First-principles data

Task: estimate the HSE06 hybrid DFT result for Ti$_{2}$GeO$_{6}$ (P4$_{2}$/mnm).
Answer: theoretical band-gap energy 2.98 eV

Task: estimate the HSE06 hybrid DFT result for rutile SnO$_{2}$ (P4$_{2}$/mnm).
Answer: theoretical band-gap energy 2.82 eV
As measured, SnO2 (P42/mnm) has a band gap of 3.62 eV (300 K).

Task: estimate the r2SCAN meta-GGA result for a neutral N vacancy in Sr3AsN (Pnma).
Answer: change in total cell magnetization due to one vacancy 0.00 Bohr magnetons

Task: estimate the r2SCAN meta-GGA result for NbCoAl (Pnma).
Answer: E$_{f}$ -0.38 eV/atom

Task: estimate the r2SCAN meta-GGA result for Ba$_{3}$SrSn$_{2}$RuO$_{10}$ (Cmmm) (remark: the magnetic order is undecided).
Answer: total magnetic moment per atom 0.12 μ_B/atom

Q: What does r2SCAN+U give for CdMnTeO$_{6}$ (P312)?
A: The elastic shear modulus is 59 GPa and the tensile modulus is 155 GPa.

Q: What does a Pourbaix diagram (r2SCAN, with tabulated energies of ions and oxides) give for LiSr$_{2}$Mg$_{2}$AlN$_{4}$ (P2$_{1}$/c) (pH: 7)?
A: The aqueous decomposition free energy ΔG$_{pbx}$ at 1.23 V and pH 7 is 3.60 eV/atom, the dissolved plus gaseous atom fraction on an O- and H-free basis (pH = 7, E = 1.23 V) is 90 % and the volume of oxygen-bearing solid decomposition products relative to the original volume at 1.23 V and pH 7 is 0.3.

Q: What does DD-r2SCANH give for MgTiN$_{2}$ (Pnma)?
A: The DD-r2SCANH minimum direct gap minus fundamental gap is 0.00 eV.

Q: What does a fit to the RPA's screening (on r2SCAN's bands) give for BaWS$_{4}$ (Pnma)?
A: The inverse screening length is 1.21 Å⁻¹.

Task: estimate the GGA-PBEsol result for a neutral vacancy on the nitrogen sublattice in TmHfN$_{2}$ (R$\bar{3}$m) (N-rich).
Answer: energy of formation 4.26 eV

Q: What does r2SCAN+U give for CsMo(SO$_{4}$)$_{2}$ (P$\bar{3}$)?
A: The volumetric mass density is 3.66 g/cc and the signed distance to the hull of all other phases (positive above) is -77 meV per atom.

Task: estimate the r2SCAN meta-GGA result for the (22$\bar{1}$) facet of Li$_{2}$CaMgAl$_{2}$N$_{4}$ (P$\bar{1}$).
Answer: surface energy γ 1.20 J/m^2

Task: estimate the GGA-PBEsol result for Ti$_{5}$Ta$_{2}$Si$_{2}$N$_{10}$ (P$\bar{3}$m1).
Answer: atomic volume 9.9 Å³ per atom

Q: What does GGA-PBEsol give for CsBa2La11Cu20Au4 (R-3m)?
A: The atomic volume is 23.3 Å³ per atom.

Q: What does r2SCAN+U give for MnO2 (Pbcn)?
A: The elastic shear modulus is 145 GPa and the tensile modulus is 359 GPa.

Task: estimate the r2SCAN meta-GGA result for Fe4NiSi3 (P-31m).
Answer: volumetric mass density 6.72 g/cc, signed distance to the hull of all other phases (positive above) 45 meV per atom, E$_{coh}$ 4.92 eV/atom and density of states at the Fermi energy 0.45 per eV per atom

Task: estimate the r2SCAN+U result for Cu3Sn2Ta2O12 (Pn-3) (remark: the magnetic order is undecided).
Answer: largest site-resolved magnetic moment 0.70 Bohr magnetons, magnetisation μ$_{0M}$ 0.00 T and E(lowest non-FM order) − E(FM) -0.2 meV per magnetic atom

Q: What does r2SCAN meta-GGA give for Fe (Pmmm)?
A: The elastic shear modulus is 57 GPa and the tensile modulus is 152 GPa.
Experimentally, Fe (Im-3m) has a shear modulus of 81.6 GPa (293 K, soft). Experimentally, Fe (bcc, Im-3m) has a Young's modulus of 200 GPa (298 K).

Q: What does the study of a defect (r2SCAN+rVV10, along one configuration coordinate) give for C on N's site in MgGa2SiN4 (Pmn21)?
A: The width of the acceptor-related luminescence band at room temperature is 0.53 eV and the defect Huang-Rhys factor S is 8.7.

Task: estimate the r2SCAN meta-GGA result for a dilute Cu solute in Hf4AlC3 (P63/mmc).
Answer: dilute heat of solution of Cu 1.14 eV, ΔH$_{sol}$(Cu) at saturation 1.56 eV, Cu-induced volume change per dopant atom -1.5 Å3 and enthalpy of solution at saturation relative to that from the pure element 0.42 eV

Q: What does r2SCAN meta-GGA give for Zn8Ge3SiO16 (P2)?
A: The bulk modulus B$_{0}$ is 191 GPa.

Q: What does RPBE give for the (110) facet of L10 MnPd (P4/mmm)?
A: The DFT (RPBE) adsorption energy for O* is -0.15 eV, the adsorption energy of CO calculated with the RPBE functional is -0.69 eV and the RPBE adsorption energy of O relative to that of CO is 0.54 eV.

Task: estimate the r2SCAN meta-GGA result for ZnBeO2 (Pmc21).
Answer: atomic volume 9.1 Å³ per atom

Q: What does r2SCAN meta-GGA give for the (001) facet of LaTi$_{3}$TaN$_{5}$ (Pmmn)?
A: The surface energy γ is 1.09 J/m^2.

Task: estimate the r2SCAN+rVV10 result for CdGe3Se4 (R-3m).
Answer: total magnetic moment per atom 0.00 μ_B/atom

Task: estimate the r2SCAN+U result for Cu3ScO6 (Ia-3).
Answer: bulk modulus B$_{0}$ 52 GPa

Q: What does an optimally tuned hybrid with spin-orbit coupling give for BaTiTeO$_{6}$ (P312)?
A: The theoretical band-gap energy is 5.03 eV.

Q: What does r2SCAN+rVV10 give for Ca8MgCd3As4Te6 (Pm)?
A: The bulk modulus B$_{0}$ is 48 GPa.

Q: What does r2SCAN meta-GGA give for Ca$_{17}$AgMo$_{5}$TcO$_{36}$ (P1)?
A: The total magnetic moment per atom is 0.00 μ_B/atom.

Task: estimate the r2SCAN meta-GGA result for the (001) surface of ThNiGe2 (Cmcm) (no spin).
Answer: work function Φ 3.88 eV

Task: estimate the r2SCAN+rVV10 result for Cu$_{2}$ZnSnTeSe$_{3}$ (Cm).
Answer: elastic shear modulus 26 GPa and tensile modulus 68 GPa

Task: estimate the r2SCAN meta-GGA result for PdCu$_{2}$Zn$_{5}$ (I4/mmm).
Answer: bulk modulus B$_{0}$ 133 GPa